formula  space group  system  functional  remark  result  experiment
CaGa₄O₇  C2/c  Ir_Ga defect (site 2 of 2), 1/8 substitution  PBE0  -  calculated widest gap near the Fermi level 2.812 eV; calculated gap between filled and empty levels 2.812 eV  -
triclinic CuWO₄  P1̄  Bi_Cu defect, 1/4 substitution  PBEsol+U  not the ground state; doubtful  calculated widest gap near the Fermi level 0.988 eV  undoped CuWO4 (triclinic, wolframite-related, P-1): band gap = 2.3 eV (300 K, optical absorption)
Ge₅Si  C2  -  r2SCAN+SOC  -  calculated widest gap near the Fermi level 0.859 eV; calculated gap between filled and empty levels 0.859 eV  -
Bi2S3O12  C2/c  Se substituting for S (site 1 of 2), 1 in 6  PBEsol  -  calculated widest gap near the Fermi level 3.883 eV; calculated gap between filled and empty levels 3.883 eV  -